Calculated properties

According to r²SCAN, monoclinic In4Ag2Ca3 (C2/m, no. 12) has a bulk resistivity times mean free path along the axis where the product is largest of 37.6 ×10⁻¹⁶ Ω m².
According to r²SCAN, triclinic YbB2O4Cl (P-1, no. 2) has an electron effective mass of 22.00 m_e.
According to r²SCAN, tetragonal GaTi2Hf (P4/mmm, no. 123) has an average volume per atom of 18 A^3/atom.
At the r²SCAN level, Sr2NiIrZn6 (R-3m) shows a formation energy per atom of -0.3 eV per atom.
At the r²SCAN level, NiCuBi2 (P-3m1) shows a Re ε_r at 633 nm wavelength of -15 and an imaginary part of the dielectric constant at a wavelength of 633 nm of 22.
At the r²SCAN level, tetragonal Ir4ScSr2Ge3 (P-4m2, no. 115) shows a Re ε_r at 633 nm wavelength of 4.7 and an imaginary part of the dielectric constant at a wavelength of 633 nm of 14.
At the r2SCAN+rVV10 level, triclinic CrLa6Ge2Se14 (P1, no. 1) shows a spin splitting between the valence band edges of 1.09 eV and an E_CBM(opposite spin) − E_CBM of 0.07 eV.
At the r2SCAN+rVV10 level, triclinic C15H11NOS2 (P-1, no. 2) shows a 11 component of the elastic stiffness tensor in Voigt notation of 17.0 GPa, a 12 component of the elastic stiffness tensor in Voigt notation of 6.0 GPa, a 13 component of the elastic stiffness tensor in Voigt notation of 7.7 GPa, a 22 component of the elastic stiffness tensor in Voigt notation of 26.5 GPa, a 23 component of the elastic stiffness tensor in Voigt notation of 9.7 GPa and a 33 component of the elastic stiffness tensor in Voigt notation of 13.2 GPa.
At the r2SCAN+rVV10 level, P4S3I2 (P-1) shows a NN P–S separation of 2.10 Å and a NN P–I separation of 2.49 Å.
At the r²SCAN level, monoclinic V2TlCl6 (C2/m, no. 12) shows a mean atomic spin moment of vanadium including its induced spin density of 2.5 μ_B.
According to r2SCAN+rVV10, triclinic CsSb2S4 (P-1, no. 2) has a shear modulus μ of 12.6 GPa, a Young's modulus of elasticity of 31.8 GPa, a Poisson's ratio (μ) of 0.26, a ρ of 4.25 g/cm^3, a B of 19.4 GPa and a universal elastic anisotropy index of 2.3.
According to HSE06, trigonal SbB2O4F (P3_2, no. 145) has a calculated minimum direct band gap of 5.72 eV, a calculated E_gap with SO coupling of 5.54 eV and a calculated min. direct gap (incl. SOC) of 5.62 eV.
At the r²SCAN level, tetragonal Ru4Sc3Si (P4/mmm, no. 123) shows an average volume per atom of 15 A^3/atom.
According to r2SCAN+rVV10, monoclinic VCuCaTe3 (P2_1/m, no. 11) has a DOS(E_F) (with SOC) of 0.52 per eV per atom.
According to r²SCAN, orthorhombic Pt3La4Si (Pmm2, no. 25) has a bulk resistivity times mean free path along the axis where the product is largest of 55.7 ×10⁻¹⁶ Ω m².
At the r²SCAN level, monoclinic ScAgSe2 (Cm, no. 8) shows an electron effective mass along the b axis of 1.3 m_e, an effective electron mass at 9° to the ab-plane normal of 1.3 m_e and an effective electron mass at 9° to the a direction of 1.9 m_e.
According to r2SCAN+U+rVV10, LiTlMnCl4 (P21/m) has a magnitude of m_s(Mn) with SOC of 4.44 μ_B.
According to r2SCAN+rVV10, tetragonal BiAg2BaSb (P4/nmm, no. 129) has an unscreened Drude plasma energy of 4.17 eV, a lowest unscreened intraband plasma energy over electric-field directions of 1.35 eV, a lowest bulk plasmon energy of 1.67 eV, a transparency bandwidth above the plasmon resonance of 0.00 eV, an α_s (opaque sample) of 50 % and a daylight transmittance of a 10 nm film of 30 %.
According to HSE06, orthorhombic Cu2FrCl3 (Cmcm, no. 63) has a calculated minimum direct band gap of 3.28 eV, a calculated E_gap with SO coupling of 3.26 eV and a calculated min. direct gap (incl. SOC) of 3.26 eV.
According to r²SCAN, Ra3In2O5Br2 (I4/mmm) has a size of the Br NMR quadrupolar coupling C_Q of 44.9 MHz and a maximum bromine nuclear quadrupole resonance (NQR) frequency of 22.4 MHz.
According to r2SCAN+rVV10 shifted to the HSE06 gap, hexagonal Sr2NI (P6_3/mmc, no. 194) has a n_o(589 nm) of 2.32 and a refractive index along the c axis at 589 nm of 2.39.
According to r²SCAN, Sr2Mg4AlSn3 (P-4m2) has a NN Mg–Sn separation of 2.78 Å, a NN Mg–Al separation of 2.87 Å and a NN Sr–Mg separation of 3.59 Å.
At the r²SCAN level, triclinic Au5Ag4Pd (P-1, no. 2) shows a DOS at the Fermi level of 0.28 per eV per atom.
At the r²SCAN level, monoclinic Zn2PtCa2 (C2/m, no. 12) shows a shear modulus μ of 18.1 GPa, a Young's modulus of elasticity of 48.3 GPa, a Poisson's ratio (μ) of 0.33, a ρ of 5.99 g/cm^3, a B of 47.0 GPa and a universal elastic anisotropy index of 1.4.
At the r2SCAN+rVV10 level, orthorhombic Cd2KCsCl6 (Cmcm, no. 63) shows an average volume per atom of 27 A^3/atom.
According to r2SCAN+rVV10, tetragonal AuAsTe2 (P4/mmm, no. 123) has a DOS(E_F) (with SOC) of 0.46 per eV per atom.
At the r2SCAN+U level, BaBi3Fe3TiO12 (R3) shows a NN Ti–O separation of 1.85 Å, a NN Fe–O separation of 1.96 Å, a NN Bi–O separation of 2.23 Å and a NN Ba–O separation of 2.69 Å.
At the r²SCAN level, cubic InPdRhCa (F-43m, no. 216) shows an average volume per atom of 18 A^3/atom.
In experiments on V2Ca2O7 (P-1), the band gap is 2.67 eV (powder, UV-visible absorption edge). At the GW (G₀W₀@r2SCAN) level, triclinic V2Ca2O7 (P-1, no. 2) shows a calculated band gap of 5.2 eV.
At the r²SCAN level, cubic CuCo4Sc (F-43m, no. 216) shows an interband ε_2 at 0.5 eV of 61, an interband ε_2 at 0.75 eV of 57, an interband ε_2 at 1 eV of 58, an interband ε_2 at 1.25 eV of 44, an interband ε_2 at 1.5 eV of 41 and an interband ε_2 at 2 eV of 19.
At the r2SCAN+rVV10 level, PuH2Br6 (C2/c) shows a magnitude of m_s(Pu) with SOC of 3.79 μ_B.
According to r²SCAN, monoclinic Mn4ZnMgS8 (C2/m, no. 12) has a formation energy per atom of -1.0 eV per atom.